Simulation summary

orthorhombic Ga₄Ag₄Hf₃ in Immm, no. 71, (011) face / DFT-r2SCAN / E_vac − EF: 3.76 eV
Ta2MoIr in P42/mmc, (111) surface / DFT-r2SCAN / E_vac − EF: 4.09 eV
rhombohedral ZrKS₂ in R-3m, no. 166, (10-14) face / r2SCAN+rVV10 / E_vac − EF: 2.75 eV
cubic Zn₂PtTi in Fm-3m, no. 225, (100) face / DFT-r2SCAN / E_vac − EF: 4.25 eV
tetragonal BiY₂O₂ in I4/mmm, no. 139, (001) face / DFT-r2SCAN / E_vac − EF: 5.34 eV
tetragonal tin(IV) selenide (SnSe₂) in I4/mcm, no. 140, (110) face / r2SCAN+rVV10 / E_vac − EF: 4.19 eV [experiment: SnSe2 (1T (CdI2-type), P-3m1): work function = 5.35 eV (film, (001) face, UPS)]
monoclinic In₃Te₂Se₂ in C2/m, no. 12, (10-1) face / r2SCAN+rVV10 / E_vac − EF: 4.69 eV
Mn2Ir in Cmmm, (151) surface / DFT-r2SCAN / E_vac − EF: 4.48 eV
orthorhombic CrY₃C₃ in Cmcm, no. 63, (001) face / r2SCAN+rVV10 / E_vac − EF: 3.49 eV
Zr5InPb3 in P63/mcm, (11-22) surface / DFT-r2SCAN / E_vac − EF: 4.01 eV
rhombohedral Fe₉Nb₂Zr in R-3m, no. 166, (01-18) face / DFT-r2SCAN / E_vac − EF: 3.96 eV
triclinic CuZr₆O in P-1, no. 2, (1-11) face / r2SCAN+rVV10 / E_vac − EF: 3.66 eV
orthorhombic WVO₄ in Pbcn, no. 60, (010) face / DFT-r2SCAN / E_vac − EF: 3.00 eV
La3Ir2 in R-3, (10-11) surface / DFT-r2SCAN / E_vac − EF: 2.77 eV
NiAs-type cobalt monoarsenide, (10-10) face / r2SCAN+rVV10 / E_vac − EF: 5.15 eV
rhombohedral AuNb₄ in R-3m, no. 166, (10-14) face / DFT-r2SCAN / E_vac − EF: 3.61 eV
Ni3IrSi4 in P21/m, (012) surface, no spin / RPBE / E_vac − EF: 4.57 eV
hexagonal InMg₂ in P-62m, no. 189, (30-32) face / DFT-r2SCAN / E_vac − EF: 3.77 eV
hexagonal Ag₂Pd₃Ba in P6/mmm, no. 191, (30-31) face / DFT-r2SCAN / E_vac − EF: 3.66 eV
rhombohedral Au₇SrBa₁₂ in R-3, no. 148, (4-1-32) face / DFT-r2SCAN / E_vac − EF: 2.38 eV
Ni3Te2 in P21/m, (100) surface, no spin / DFT-r2SCAN / E_vac − EF: 4.46 eV
ThCr2Si2-type Co₂LaSi₂ in I4/mmm, no. 139, (102) face / DFT-r2SCAN / E_vac − EF: 4.05 eV
D019 ZrNi3 in P63/mmc, (10-10) surface, no spin / DFT-r2SCAN / E_vac − EF: 3.86 eV
MnCo5Al6 in Cmmm, (132) surface / DFT-r2SCAN / E_vac − EF: 4.72 eV
orthorhombic titanium diarsenide (TiAs₂) in Pnnm, no. 58, (211) face / DFT-r2SCAN / E_vac − EF: 4.52 eV
orthorhombic Ti₄MgN₅ in Immm, no. 71, (105) face / DFT-r2SCAN / E_vac − EF: 2.83 eV
orthorhombic Au₆Cu₅ in Immm, no. 71, (001) face / DFT-r2SCAN / E_vac − EF: 4.89 eV
B20 manganese silicide, (201) face / DFT-r2SCAN / E_vac − EF: 4.45 eV
tetragonal SnLaO in P4/nmm, no. 129, (100) face / r2SCAN+rVV10 / E_vac − EF: 2.73 eV
orthorhombic NiCaGe in Pnma, no. 62, (101) face, no spin / DFT-r2SCAN / E_vac − EF: 2.49 eV
monoclinic Ta₂Te₃ in C2/m, no. 12, (20-1) face / r2SCAN+rVV10 / E_vac − EF: 4.82 eV
rhombohedral Al₄Co₂Mn in R-3m, no. 166, (0001) face / DFT-r2SCAN / E_vac − EF: 4.10 eV